formula	space group	experimental value	method	electronic permittivity	lowest optical vibration at Γ [cm⁻¹]	highest vibration at Γ, with the longitudinal shift [cm⁻¹]
monoclinic LaTaO4	P21/c	electronic permittivity = 4.63 (monoclinic P21/c, ceramic, 300 K, infrared reflectivity fit)	r2SCANh	4.47	36	880